Cu3(SeO3)2Cl2 (P-1): calculated and measured properties

Volume. In the lab it is 15.50 Å³/atom (diffraction). Calculations give 15.75 Å³/atom with DFT-r2SCAN and 15.7 Å³/atom with r2SCAN+U.